Computed values

Q: What does WC give for Ni(Cu) in chalcopyrite CuAlTe2 (substituted fraction x = 1/8)?
A: The total magnetic moment per cell is 1 μ_B and the maximum spin magnetic moment on a single atom is 0.669 μ_B.

Q: What does r²SCAN give for CdHg2SeTe2 (Imm2)?
A: The enthalpy of formation is -0.35 eV/atom.

Experimentally, CuInS2 (I-42d) has a = 5.51, c = 11.06 Å (experimental value quoted from Hahn et al.).
Q: What does GGA-PBEsol give for chalcopyrite CuInS2?
A: The unit-cell edge length a is 5.487 Å and the c is 11.03 Å.

Q: What does MGGAC give for the (100) surface of Zr2Rh2In (P4/mbm) (11.2 Å film)?
A: The computed band gap is 0.00 eV.

Q: What does GGA-PBEsol give for the (11-20) surface of MgAu2AgAl2 (P-3m1) (9.0 Å film) (remark: doubtful)?
A: The density of states within about 0.2 eV of the Fermi energy is 0.368 states/eV per atom.

Task: estimate the r²SCAN result for Y3Rh2Au3 (P-62m).
Answer: enthalpy of formation -0.90 eV/atom

Q: What does MACE-MPA-0 (machine-learned potential) give for the (110) CaMg2Ir surface (Cmcm) (11.7 Å thick)?
A: The E_surf is 0.91 J m-2.

Q: What does vdW-DF2 give for the (111) Ba2OsH6 surface (Fm-3m) (13.8 Å thick) (remark: doubtful: the pseudopotential, basis or grid may have caused an error)?
A: The electron affinity χ is 0.56 eV.